LiNO3 [R-3c] by PET-OMAD-S (machine-learned potential) => V/N 9.5 Å^3/atom
GaAl2Sb2As [I-4m2] by r²SCAN => V/N 26.9 Å^3/atom
C15 SrRh2 by PET-OMAD-S (machine-learned potential) => V/N 18.4 Å^3/atom
anatase TiO2 [I4_1/amd] by DFT-LDA => V/N 11.0 Å^3/atom; vs expt.: volume 11.36 Å³/atom (diffraction)
B1 SrS by GGA-PBE => V/N 28.0 Å^3/atom; vs expt.: volume 27.26 Å³/atom (diffraction)
B2 WMo by GGA-PBE => V/N 16.0 Å^3/atom
TaNbAl6 [Cmmm] by vdW-DF-cx => V/N 15.9 Å^3/atom
CoAgAl3 [P3m1] by GGA-PBEsol => V/N 15.1 Å^3/atom